Calculated properties

MgNi2Pd3 (P-3m1) by PBEsol+DMFT => computed band gap 0.00 eV
Nb2O6Pb (C2/m), (001) in-plane biaxial strain of -3% by ωB97X => computed smallest direct gap 9.222 eV
As2CaMgRb2 (P-4m2), lattice parameters set to Rb2CaMgSb2 values by DD-r2SCANH => computed smallest direct gap 1.786 eV
rhombohedral InSe, at p = 3 GPa by B1WC => computed band gap 1.18 eV; vs expt.: InSe (R3m) at ambient pressure: band gap = 1.26 eV (300 K, Photoluminescence)
Al3Ru4Ta (P4/mmm) by DFT (r2SCAN) => volume 13.9 Å³/atom
Al2Co (P4/mmm) by DFT (LDA) => energy of formation -0.49 eV/atom
Ag4Al2GdY5 (I4/mmm) by hybrid DFT (HSE06) => computed band gap 0.00 eV
FrK4Br5 (Immm), +2.4% uniaxial strain along [010] by hybrid DFT (HSE06) => computed band gap 5.26 eV
S7SeSn2Ta2 (P3m1) by hybrid DFT (HSE06) => computed band gap 0.00 eV
IrTiZn2 (P4/mmm) by DFT-PBEsol => density of states within about 0.4 eV of the Fermi level 0.589 states/eV per atom, highest zone-centre vibration of the computed cell 302.5 cm⁻¹
FI7O2Te2 (P1) by mTASK (remark: doubtful) => mean electron mass 0.65 m_e
CaGeO3 (Pm-3m), lattice parameters set to CaSiO3 values by hybrid DFT (HSE06) => computed band gap 4.90 eV
GeMgSe2 (R-3m) by DFT-PBEsol => lowest optical phonon at the zone centre (negative if imaginary) 69.46 cm⁻¹, mean lattice thermal conductivity at 300 K 2.296 W/(m K), lattice thermal conductivity across the c axis at 300 K 2.282 W/(m K), lattice thermal conductivity along the c axis at 300 K 2.326 W/(m K), mean lattice thermal conductivity at 300 K with a single isotope of each element 2.329 W/(m K)
YAuAl2 (Cmcm) by DFT-PBEsol (remark: without LO-TO splitting) => top optical phonon 357 cm-1
NbSiTa2 (Ama2) by TM => volume 16.4 Å³/atom
PS2Se2Tl (C2) by DFT-PBEsol => bulk modulus 19 GPa